Q: What does DFT-LDA give for a (111)-oriented surface of cuprite red copper oxide (12.2 Å film)?
A: The ionisation energy is 4.77 eV.
In the lab, it shows an ionisation energy of 5.54 eV (cuprite, simple cubic, (111) face, 300 K, photoemission with 6 eV laser light).

Q: What does HSE06 hybrid DFT give for Ca$_{2}$ZrTiO$_{6}$ (C2/m)?
A: The calculated band-gap energy is 4.26 eV.

Q: What does PW91 give for the (11-20) surface of delafossite CuRhO2 (R-3m) (4.6 Å film) (remark: doubtful: it includes the strain energy of another functional's geometry)?
A: The E$_{surf}$ is 1.46 J m-2.

Task: estimate the DFT (PBE) result for a (100)-oriented surface of AgLiS (Cmcm) (9.0 Å film).
Answer: ionisation energy 5.10 eV

Task: estimate the PET-MAD-S 1.6 (machine-learned potential) result for In$_{2}$Ga$_{3}$AsN$_{4}$ (P1).
Answer: formation enthalpy -0.29 eV/atom

Task: estimate the DFT (PBE) result for a (110)-oriented surface of CuAu-type NiPt (15.4 Å film).
Answer: DOS within ~0.2 eV of E$_{F}$ 1.534 states/eV per atom, spin polarization near the Fermi level -54.46 % and maximum local spin moment 0.802 μB

Q: What does r2SCAN meta-GGA give for a neutral Sn antisite on the Si site in ordered Sn$_{0.5}$Ge$_{0.25}$Si$_{0.25}$ (R3m) (28-atom cell)?
A: The calculated energy of the lowest unoccupied state relative to the highest occupied state is 0.000 eV.

Q: What does r2SCAN meta-GGA give for the (100) surface of Ti2VMoN2 (Imm2) (4.0 Å film)?
A: The avg. NN distance r$_{NN}$ is 1.977 angstrom, the extent of the slab's atomic coordinates along the surface normal is 2.569 angstrom and the closest atom–atom distance is 1.884 angstrom.

Q: What does DFT-LDA give for a neutral vacant Ti site in HfTiVN$_{3}$ (P3m1) (24-atom cell)?
A: The DOS within ~0.4 eV of E$_{F}$ is 0.415 states/eV per atom.

Q: What does vdW-DF-cx give for a sheet of Sn5S7Se3 (Cm) (2 layers) (remark: doubtful)?
A: The CBM depth below vacuum is 5.32 eV.

Task: estimate the DFT (PBE) result for the (0001) surface of Hf (P6/mmm) (13.1 Å film).
Answer: work function φ 3.20 eV
Measurements on Hf (P63/mmc) find a work function of 3.65 eV (polycrystal, preferred literature value).

Task: estimate the PBE+D3 result for cadmium metasilicate (C2/m).
Answer: calculated band-gap energy 0.53 eV
When CdSiO3 (P21/c) is measured, the band gap is 5.1 eV (powder, 10 K, synchrotron UV-VUV luminescence excitation edge).

Task: estimate the AM05 result for SrPtSb (P$\bar{6}$m2) (under +0.75% of biaxial strain in the (0001) plane (on the ordered crystal's own axes)).
Answer: DOS within ~0.4 eV of E$_{F}$ 0.479 states/eV per atom

Task: estimate the PBE+D3(BJ) result for a sheet of FePSe3 (R-3) (1 layer) (remark: doubtful).
Answer: avg. NN distance r$_{NN}$ 2.294 angstrom, distance between the outermost atomic planes 2.881 angstrom and lattice parameter a 6.092 angstrom

Task: estimate the revPBE result for WZ indium monophosphide (remark: doubtful: it includes the strain energy of another functional's geometry).
Answer: formation enthalpy -0.26 eV/atom
In the lab, InP (F-43m) shows a formation enthalpy of -88.7 kJ/mol (298 K).

Task: estimate the DFT (PBE) result for a (100)-oriented surface of MgNi$_{2}$P (Pnma) (6.4 Å film).
Answer: work function φ 3.62 eV

Task: estimate the PBE+D3 result for Sr$_{2}$CuO$_{2}$I$_{2}$ (I4/mmm) (remark: doubtful).
Answer: DOS within ~0.2 eV of E$_{F}$ 0.149 states/eV per atom

Q: What does r2SCAN meta-GGA give for a neutral interstitial H atom in SnSi$_{2}$Ge$_{3}$ (P3m1) (48-atom cell)?
A: The calculated energy of the lowest unoccupied state relative to the highest occupied state is 0.000 eV.

Task: estimate the r2SCAN meta-GGA result for the (001) surface of TaW2 (Fmmm) (6.8 Å film).
Answer: DOS within ~0.2 eV of E$_{F}$ 0.846 states/eV per atom

Q: What does HSE06@PBE give for a (010)-oriented surface of ordered AlAs$_{0.75}$Sb$_{0.25}$ (Cm) (6.2 Å film)?
A: The ionisation energy is 5.62 eV.

Task: estimate the PW91 result for a (111)-oriented surface of Au$_{3}$Cd (Pm$\bar{3}$m) (9.7 Å film).
Answer: work function φ 4.89 eV

Task: estimate the r²SCAN+D3(BJ) result for a two-dimensional crystal of 2H-niobium(IV) sulfide (1 layer).
Answer: formation enthalpy -1.19 eV/atom

Task: estimate the MACE-MPA-0 (machine-learned potential) result for chalcopyrite CuAlSe2 (I-42d).
Answer: average volume per atom 22.3 Å³/atom
When CuAlSe2 (I-42d) is measured, the volume is 21.54 Å³/atom (diffraction).

Q: What does DFT (PBEsol) give for the (100) surface of MoAs2 (I4/mmm) (6.7 Å film)?
A: The DOS within ~0.2 eV of E$_{F}$ is 0.575 states/eV per atom.